When C12H16Cl4N2O6Pt (P-1) (at 4 GPa) is calculated with HISS (remark: doubtful), the orientationally averaged effective hole mass (harmonic average) is 2.226 m0.
We ran DFT-PBEsol on Ca2GeSe4 (Cmmm) and found that its shear modulus (VRH average) is 22.60 GPa, its polycrystalline Young's modulus (Hill) is 56.87 GPa, its VRH Poisson's ratio is 0.258, its polycrystalline longitudinal elastic wave velocity vl is 4.113 km s⁻¹, its transverse wave speed cT in a polycrystalline solid is 2.348 km s⁻¹ and its Debye temperature ΘD from the average sound velocity is 258.6 K.
We ran SevenNet-l3i5 (machine-learned potential) on ordered Hf0.5Zr0.5SnAs (P4mm) and found that its volume is 21.1 Å^3/atom.
We ran DFT (r2SCAN) on Na3Se3TaTe (Cmc2_1) and found that its electron band mass is 1.10 m0.
We ran HSE06+D3 on C4H5ClN2O4 (P2_1/c) (at 6 GPa) and found that its calculated Eg is 4.84 eV.
When C2H3AuClN (P2_1/m) (at 1 GPa) is calculated with SevenNet-l3i5+D3(BJ) (machine-learned potential), the lowest zone-center optical phonon frequency (negative if imaginary) is 30.84 1/cm.
When Ga5AsSb4 (I-4) (-0.75% biaxial strain in the (110) plane) is calculated with MACE-MPA-0 (machine-learned potential), the energy relative to the unstrained structure is 0.851 meV per atom and the average in-plane stress (tensile positive) is -0.643 GPa.
When Pd3Pt3NiSn (Amm2) is calculated with DFT-PBEsol, the volume is 14.8 Å^3/atom.
When Mo2Nb2TaW6 (Cm) (-3% biaxial strain in the (100) plane, other dimensions held) is calculated with DFT-PBEsol, the average DOS within approximately ±0.4 eV of the Fermi level is 0.429 states/eV per atom, the energy relative to the unstrained structure is 62.37 meV per atom and the average in-plane stress (tensile positive) is -22.37 GPa.
When Zn4SSe2Te (I-42m) is calculated with SCAN+rVV10, the orientationally averaged effective hole mass (harmonic average) is 0.328 m0.
When Mg3Se2SnTe2 (R3m) (-1.2% biaxial strain in the (11-20) plane) is calculated with DFT (r2SCAN), the volume is 24.7 Å^3/atom.
When Sn5Ge3O8 (P4mm) (+2.4% biaxial strain in the (001) plane) is calculated with rev-vdW-DF2, the lattice parameter a is 3.846 Å, the c-axis length is 18.42 Å, the theoretical density is 5.726 g/cm3, the mean nearest-neighbour distance is 2.190 Å, the min. Sn–1NN distance is 2.243 Å and the longest Sn–X distance (X = first-shell neighbor) is 2.252 Å.
When Bi6O12Te (R-3) is calculated with SevenNet-l3i5 (machine-learned potential), the heat of formation is -1.21 eV/atom.
We ran DFT-PBEsol on Ag2GeS3 (P1) and found that its average DOS within approximately ±0.4 eV of the Fermi level is 0.399 states/eV per atom and its energy relative to the Imm2 ordering is 99.73 meV per atom.
When CuLa2Ni4Si3 (P-4m2) (-1.5% biaxial strain in the (110) plane) is calculated with SevenNet-0 (machine-learned potential), the volume is 16.1 Å^3/atom.
We ran AM05 on Bi2Hf2PdRu (I-42d) (remark: doubtful: it includes the strain energy of another functional's geometry) and found that its heat of formation is -0.38 eV/atom.
We ran rev-vdW-DF2 on Br2O2SnSr (P4mm) and found that its volume is 20.8 Å^3/atom.
When ordered MgTiIrIn0.5Al0.5 (P-4m2) (+1% biaxial strain in the (001) plane) is calculated with MACE-MPA-0 (machine-learned potential), the volume is 16.1 Å^3/atom.
When CrTlF6 (R-3) (on the lattice of MoTlF6) is calculated with PET-OMat-S (machine-learned potential), the elastic stiffness coefficient c44 is 9.60 GPa, the VRH Poisson's ratio is 0.205, the polycrystalline longitudinal elastic wave velocity vl is 1.782 km s⁻¹, the transverse wave speed cT in a polycrystalline solid is 1.086 km s⁻¹ and the Debye temperature ΘD from the average sound velocity is 123.4 K.
We ran DFT-PBEsol on strontium tellurite (P2_1/c) and found that its electron band mass is 1.09 m0.
When Al6Cu3Ni (Amm2) is calculated with PET-OMat-S (machine-learned potential), the heat of formation is -0.22 eV/atom.
We ran DFT (r2SCAN) on IrO4W (I4_1md) (+1.6% uniaxial strain along [100], other dimensions held) and found that its calculated Eg is 0.00 eV.
We ran HSE12s on Mn5Ga2Ge (I-4m2) (-1% biaxial strain in the (001) plane) (remark: not the ground state) and found that its net spin moment is 0.00 Bohr magnetons per atom.
When AlIn6N7 (I4/mmm) is calculated with PET-OMat-S (machine-learned potential) (remark: without LO-TO splitting), the highest Γ-point phonon frequency is 700 1/cm.
When C26H20N2O4Se4 (C2/c) (on the lattice of C26H20N2O4S4) is calculated with optB88-vdW, the calculated Eg is 0.89 eV.
When Nb6C3N (R3) is calculated with PET-MAD-S 1.6 (machine-learned potential), the elastic stiffness coefficient c44 is 130.0 GPa, the VRH Poisson's ratio is 0.283, the polycrystalline longitudinal elastic wave velocity vl is 6.938 km s⁻¹, the transverse wave speed cT in a polycrystalline solid is 3.815 km s⁻¹ and the Debye temperature ΘD from the average sound velocity is 540.1 K.
When Fe8MnNi3 (Pmmm) (at 10 GPa) is calculated with hybrid DFT (HSE06), the net spin moment is 2.51 Bohr magnetons per atom.
When strontium zincate (R-3m) (+1% biaxial strain in the (10-10) plane) is calculated with vdW-DF2, the volume is 20.4 Å^3/atom. In the lab, unstrained SrZnO2 (Pnma) shows a volume of 13.90 Å³/atom (diffraction).
When ErHf2Ga4 (I4/mmm) is calculated with MACE-MPA-0 (machine-learned potential), the heat of formation is -0.53 eV/atom.
We ran PET-OMat-S (machine-learned potential) on Ni3PtV2 (P4/mmm) and found that its heat of formation is -0.16 eV/atom.
When NiCu6Zn (P4/mmm) (-0.75% biaxial strain in the (001) plane) is calculated with DFT (r2SCAN), the average DOS within approximately ±0.2 eV of the Fermi level is 0.346 states/eV per atom, the energy relative to the unstrained structure is 0.604 meV per atom and the average in-plane stress (tensile positive) is -1.012 GPa.
We ran DFT (r2SCAN) on CeCu2Si2 (I4/mmm) (at 12 GPa) and found that its volume is 14.9 Å^3/atom. In experiments on CeCu2Si2 (I4/mmm) at ambient pressure, the volume is 16.59 Å³/atom (198 K, diffraction).